{"compound": "Hf₂CrIn", "space_group": "Cmmm", "method": "DFT-r2SCAN", "volume [Å³ per atom]": 19.0}
{"compound": "BeTe", "space_group": "P4₂/mnm", "method": "GFN1-xTB (tight binding)", "volume [Å³ per atom]": 22.6}
{"compound": "HfCr₂SiC₄", "space_group": "P3m1", "method": "r²SCAN+rVV10", "volume [Å³ per atom]": 11.4}
{"compound": "Ti₆Sn₂O", "space_group": "P3̄m1", "method": "DFT-r2SCAN", "volume [Å³ per atom]": 16.0}
{"compound": "SiO₂", "space_group": "Cc", "method": "mBEEF", "volume [Å³ per atom]": 15.2, "measured": "volume = 14.74 Å³/atom (diffraction)"}
{"compound": "ZrMo", "space_group": "P4/nmm", "method": "r²SCAN+D3(BJ)-ATM", "volume [Å³ per atom]": 18.8}
{"compound": "CuIn4AlTe8", "space_group": "P-42m", "method": "r²SCAN+rVV10+SOC", "volume [Å³ per atom]": 33.5}
{"compound": "Sc₂Se₂Te", "space_group": "Immm", "system": "under 1 GPa pressure", "method": "DFT (LDA)", "volume [Å³ per atom]": 24.4}
{"compound": "CdHg2ZnTe4", "space_group": "R3m", "method": "DFT-r2SCAN", "volume [Å³ per atom]": 33.7}
{"compound": "N", "space_group": "P63/mmc", "system": "+3% uniaxial strain along [11-20]", "method": "BEEF-vdW", "volume [Å³ per atom]": 22.1}
{"compound": "KAlMo2O8", "space_group": "P-3m1", "method": "DFT-HSE06", "volume [Å³ per atom]": 16.1}
{"compound": "Pd₅GeSi₄", "space_group": "P4/mmm", "method": "DFT-r2SCAN", "volume [Å³ per atom]": 14.5}
{"compound": "VIr₂Rh", "space_group": "P4/mmm", "method": "DFT-HSE06", "volume [Å³ per atom]": 13.5}
{"compound": "SrMgF₄", "space_group": "I4₁/a", "method": "DFT-HSE06", "volume [Å³ per atom]": 14.4, "measured": "SrMgF4 (P21): volume = 13.20 Å³/atom (150 K, diffraction)"}
{"compound": "chalcopyrite ZnGeSb₂", "space_group": "I4̄2d", "method": "DFT-r2SCAN", "volume [Å³ per atom]": 28.5}
{"compound": "GaAl₃N₃Bi", "space_group": "P3m1", "method": "rVV10", "volume [Å³ per atom]": 15.4}
{"compound": "CuPdAg₄", "space_group": "C2/m", "method": "HISS", "volume [Å³ per atom]": 16.4}
{"compound": "LiMgCuSn", "space_group": "F-43m", "method": "PET-OMAD-S (machine-learned potential)", "volume [Å³ per atom]": 16.2}
{"compound": "SeICl", "space_group": "P1", "method": "HSE06+D3", "volume [Å³ per atom]": 39.3}
{"compound": "NbVB₂", "space_group": "Amm2", "method": "DFT-PBEsol", "volume [Å³ per atom]": 10.1}
{"compound": "RhCu₂Al", "space_group": "P4/mmm", "method": "DFT-PBEsol", "volume [Å³ per atom]": 12.4}
{"compound": "AuSnSb", "space_group": "Pmn2₁", "method": "DFT-PBEsol", "volume [Å³ per atom]": 25.3}
{"compound": "Ba₂Pd₂TeSe", "space_group": "C2/m", "method": "DFT-r2SCAN", "volume [Å³ per atom]": 27.6}
{"compound": "Ca₂RhAgN", "space_group": "P4/mmm", "method": "DFT-r2SCAN", "volume [Å³ per atom]": 19.1}
{"compound": "K₄BeBi₂", "space_group": "R3̄m", "method": "DFT-PBEsol", "volume [Å³ per atom]": 41.3}
{"compound": "γ-Ge₃N₄", "space_group": "Fd3̄m", "system": "uniaxial [111] strain of -1.5%", "method": "PET-OMat-S (machine-learned potential)", "volume [Å³ per atom]": 10.1}
{"compound": "InGaP₂", "space_group": "Cmmm", "method": "r²SCAN+D3(BJ)", "volume [Å³ per atom]": 23.8}
{"compound": "AgGaSe₂O₈", "space_group": "C2/m", "system": "biaxially strained by -3% in the (001) plane", "method": "MACE-MPA-0 (machine-learned potential)", "volume [Å³ per atom]": 14.5}
{"compound": "LaPt2CuSi2", "space_group": "P-3m1", "method": "DFT-PBEsol", "volume [Å³ per atom]": 17.4}
{"compound": "LaAuO3", "space_group": "Ama2", "method": "DFT-r2SCAN", "volume [Å³ per atom]": 15.1, "measured": "LaAuO3 (Pbcm): volume = 15.02 Å³/atom (diffraction)"}
{"compound": "MgSnAsSb", "space_group": "R3m", "method": "SevenNet-l3i5 (machine-learned potential)", "volume [Å³ per atom]": 31.5}
{"compound": "In₃AlN₃As", "space_group": "Pmm2", "method": "PET-OMat-S (machine-learned potential)", "volume [Å³ per atom]": 17.4}